First-principles data

BaFe2ZrO6 (P4/mmm) was studied in DFT-PBEsol (remark: doubtful), where its maximum atom-resolved spin moment equals 1.707 μB.
Within DFT-PBE, Ge2Ir3NiSi2 (Pm) is found to have a calculated band gap of 0.0 eV.
3C-SiC (F-43m) (+2.4% uniaxial strain along [001]) was studied in GLLB-SC, where its orientationally averaged effective hole mass (harmonic average) equals 0.554 m₀. In experiments on unstrained SiC (3C, F-43m), the hole mass is 0.45 m_e.
InSbSe2 (I4/mcm) was studied in DFT (LDA), where its calculated band gap equals 0.0 eV.
Within WC, manganese monosulfide (MnS) (P63/mmc) (shear strain of +2.25% between the [1-100] and [0001] directions) is found to have a calculated band gap of 0.0 eV.
Within PBE+D3(BJ), Ga3InSe2Te2 (P3m1) (ε_biax = -2.4% in the (0001) plane) (remark: without LO-TO splitting) is found to have a highest optical phonon frequency at Γ of 298 cm⁻¹.
Within r2SCAN+D3(BJ), sodium bismuth tetrafluoride (NaBiF4) (R-3m) (remark: doubtful) is found to have a CBM effective mass of 1.39 m₀.
Pt3PdGe2Si2 (Pm) was studied in DFT-PBEsol, where its formation energy per atom equals -0.6 eV atom⁻¹.
chromous fluoride (CrF2) (P21/c) (ε_biax = -1.2% in the (100) plane) was studied in PBE+D3(BJ), where its unit-cell parameter a equals 3.624 Å, its b-axis lattice constant equals 4.615 Å, its cell parameter along the c axis equals 5.446 Å, its volumetric mass density equals 3.787 g/cm³, its average nearest-neighbor distance ⟨d_NN⟩ equals 1.974 Å and its shortest bond length from F to its first coordination sphere equals 1.974 Å. When CrF2 (P21/c) is measured, a = 3.505 Å (diffraction cell quoted from ICSD 31827, on the paper's own axes). When unstrained CrF2 (P21/c) is measured, the density is 3.79 g/cm³ (298 K).
A sheet of molybdenum(IV) sulfide (MoS2) was studied in DFT-HSE06, where its calculated minimum direct energy gap equals 2.389 eV.
barium lanthanum niobium oxide (Ba2LaNbO6) (C2/m) (ε_biax = -1.5% in the (010) plane) was studied in DFT-r2SCAN, where its strain-induced change in total energy equals 5.771 meV atom⁻¹ and its average in-plane normal stress (+ tensile, − compressive) equals -3.702 GPa.
BaPbZrHfO6 (Pmmm) was studied in DFT (LDA) (remark: doubtful), where its orientationally averaged effective hole mass (harmonic average) equals 1.631 m₀.
Within CHGNet 0.3.0 (machine-learned potential), Ca2Mn2N (P4/mmm) (-1% biaxial strain in the (001) plane) is found to have a strain-induced change in total energy of 1.457 meV atom⁻¹ and an average in-plane normal stress (+ tensile, − compressive) of -1.338 GPa.
Within SCAN, MnAl2O4 spinel (Fd-3m) (remark: not the ground state) is found to have a maximum atom-resolved spin moment of 4.466 μB. Experiment gives MnAl2O4 (Fd-3m) an ordered moment of 3.7 μB (spinel, for Mn, neutron diffraction).
Within DFT-PBEsol, a sheet of SeTeW (in-plane ε_xx = ε_yy = +0.75%) is found to have a strain-induced change in total energy of 1.304 meV atom⁻¹ and a mean in-plane stress (σ_xx + σ_yy)/2 (negative in compression) of 0.957 N/m.
Nb4W2C3 (C2/m) was studied in PET-OMAD-S (machine-learned potential), where its softest optical mode frequency at q = 0 (negative if unstable) equals 82.59 cm⁻¹.